crystal & space group & measured & theory & result \\
\hline
V6PdGa & Pm-3 & - & r²SCAN & D_calc 7.26 g/cm^3; formation energy with respect to competing phases 21 meV/atom; cohesion energy 4.57 eV/atom; D(EF) 1.02 per eV per atom \\
orthorhombic dicalcium germanide & - & Ca2Ge (P63mc): volume = 31.39 Å³/atom (diffraction) & r²SCAN+rVV10 & atomic volume 27 Å^3/atom \\